Experiment gives CsBr3 (Pnma) a formation enthalpy of -432.6 kJ/mol (298.15 K, National Bureau of Standards evaluation of measurements).
Q: What does HSE give for cesium tribromide in P-1, No. 2?
A: The formation energy per atom is -1.07 eV/atom.